Simulation summary

r²SCAN+rVV10 run on NbSr₂O₄ in I4/mmm finished: incompressibility = 145 GPa
r2SCAN run on Ti₃Bi₄O₁₂ in I4̄3d finished: incompressibility = 44 GPa
r²SCAN+rVV10 run on Zr₆TaIn₃C₆Bi₂ in P2/m finished: D_calc = 8.16 g/cc, energy above the convex hull of competing phases = 28 meV per atom, cohesive energy = 6.48 eV/atom, DOS(EF) = 0.28 per eV per atom
r2SCAN run on perovskite KMgF3 in Pm-3m finished: cell volume per atom = 12.6 A^3/atom; vs measured: volume 12.70 Å³/atom (diffraction)
r2SCAN run on Be₂Si₅O₁₂ in C2 finished: calculated smallest direct band-gap energy Eg,dir = 6.32 eV
r2SCAN run on (151)-oriented Pd₃Ni₂Fe surface in Cmmm finished: surface energy γ = 1.90 J/m²
r2SCAN run on (112)-oriented WNd₂O₆ surface in I4₁/acd finished: surface energy γ = 0.85 J/m²
r²SCAN+rVV10 run on (112̄0)-oriented Al₃GaTe₅ surface in R32 (remark: may be polar) finished: surface energy γ = 0.35 J/m²
r2SCAN run on AgYBa₂O₃Te in P4/nmm finished: ΔEf = -2.58 eV/atom
r2SCAN run on Mg19Al6O28 in R-3m, no spin finished: cell volume per atom = 9.3 A^3/atom
r2SCAN run on Zr2Co3Al in P4332, interstitial H finished: binding energy Eb of one inserted H atom = 0.12 eV, change in cell volume induced by one extra hydrogen atom = 3.4 Å^3, H-induced change in net cell magnetic moment (one atom added) = 0.44 μB, net moment loss −ΔM on addition of one H atom = -0.44 μB
r2SCAN run on Nb₂CuO₆ in Immm finished: shear modulus G = 105 GPa, E-modulus = 267 GPa
r2SCAN run on Nb3Pd2Se2S4 in R3m, no spin finished: cell volume per atom = 18.9 A^3/atom
r2SCAN run on La2SnO in Cmcm, (132) surface finished: work function φ = 2.76 eV
r2SCAN run on (013)-oriented CuZrGe surface in Pnma finished: work function φ = 4.10 eV
r2SCAN run on Sn₂Rh₃RuFe₂ in Pn3̄m finished: maximum local magnetic moment = 3.39 μB, μ_0M_s = 0.81 T, magnitude of the spin polarisation of the Fermi-level density of states = 54 %, energy gain of the FM state over the most stable alternative spin configuration = 24 meV per magnetic atom